Computed values

rhombohedral copper scandium oxide; DFT (PBEsol); volume per atom: 12.6 Å^3/atom; vs measured: volume = 12.75 Å³/atom (diffraction)
In3GaP3As (space group #6), under an applied pressure of 6 GPa; DFT (PBEsol); wavenumber of the lowest-lying optical phonon at the Brillouin zone centre (negative if imaginary): 42.64 cm⁻¹
ZrGaTl2 (space group #139); PET-OMAD-S (machine-learned potential); volume per atom: 21.4 Å^3/atom
YNi6P4 (space group #187); SevenNet-l3i5 (machine-learned potential) (remark: without LO-TO splitting); highest phonon wavenumber at q = 0 (without LO–TO splitting): 356 cm⁻¹
rock-salt calcium oxide, biaxially strained by -2% in the (110) plane; PBEsol0; volume per atom: 13.1 Å^3/atom; vs measured: unstrained CaO (Fm-3m): volume = 13.92 Å³/atom (300 K, diffraction)
ScKTe2 (space group #113); DFT (PBEsol); harmonic average of the effective mass of holes over crystal directions: 0.561 m0
PdAu5 (space group #65); BLYP; near-Fermi-level density of states (DOS, window half-width ≈ 0.2 eV): 0.311 states/eV per atom
MoRh6Al (space group #123); r2SCAN+SOC; formation energy: -0.42 eV atom⁻¹
MgBe2ZnS4 (space group #111), biaxially strained by +2% in the (001) plane; HSE06 hybrid DFT; calculated lowest direct band-gap energy E_dir: 4.202 eV; elastic strain energy: 4.787 meV atom⁻¹; mean in-plane stress (negative in compression): 2.130 GPa
Zn2SnSe4 (space group #111); HISS+SOC; calculated band gap: 1.78 eV
In3AlSe6 (space group #146), biaxially strained by +1.5% in the (0001) plane; DFT (PBEsol); volume per atom: 24.5 Å^3/atom
TiNiAs (space group #194), using the HfNiAs cell parameters; r2SCAN meta-GGA; near-Fermi-level density of states (DOS, window half-width ≈ 0.2 eV): 0.713 states/eV per atom; spin polarisation near the Fermi level: 6.89 %; maximum local spin moment: 0.113 Bohr magnetons
gallium monoxide (space group #139); DFT (PBEsol); volume per atom: 13.7 Å^3/atom
Sc6Bi2SbS3 (space group #12); DFT-LDA (remark: doubtful: it includes the strain energy of another functional's geometry); formation energy: -1.42 eV atom⁻¹
KMgCuS2 (space group P2/c), at 1.5 GPa; PET-OMAD-S (machine-learned potential) (remark: without LO-TO splitting); highest phonon wavenumber at q = 0 (without LO–TO splitting): 425 cm⁻¹
Mg2Cd2BeTe5 (space group #160); DFT (PBEsol); volume per atom: 31.4 Å^3/atom
BaPdCdGa (space group #160), +2% uniaxial deformation along [0001]; r2SCAN meta-GGA; wavenumber of the lowest-lying optical phonon at the Brillouin zone centre (negative if imaginary): 60.40 cm⁻¹
wurtzite ZnO (space group P63mc), +4.5% shear strain between [0001] and [11-20]; DFT (PBEsol) (remark: without LO-TO splitting); highest phonon wavenumber at q = 0 (without LO–TO splitting): 531 cm⁻¹; vs measured: unstrained ZnO (P63mc): highest zone-centre phonon = 551.7 cm⁻¹ (single crystal, 10 K, inelastic neutron scattering)
Na4LiI5 (space group #166); r2SCAN meta-GGA; electron band mass: 0.29 m0
Y2CuAgC (space group #123); HSE06 hybrid DFT; volume per atom: 19.1 Å^3/atom
tellurantimony (antimony telluride), sheared by +2.4% between the [11-20] and [0001] axes; rVV10; wavenumber of the lowest-lying optical phonon at the Brillouin zone centre (negative if imaginary): 43.07 cm⁻¹
VIr5 (space group #123); MACE-MPA-0 (machine-learned potential); single-crystal elastic constant C44: 180.8 GPa; Poisson's ratio from the Hill-averaged bulk and shear moduli: 0.292; longitudinal wave velocity of the polycrystalline aggregate: 5.477 km/s; transverse elastic wave velocity in the polycrystal: 2.969 km/s; Debye temperature from elastic constants: 406.5 K
HfSn2S3Se3 (space group P3m1); RS-DDH; calculated band gap: 1.30 eV
strontium aluminum niobate (space group #87); Hartree-Fock (remark: doubtful; without LO-TO splitting); highest phonon wavenumber at q = 0 (without LO–TO splitting): 917 cm⁻¹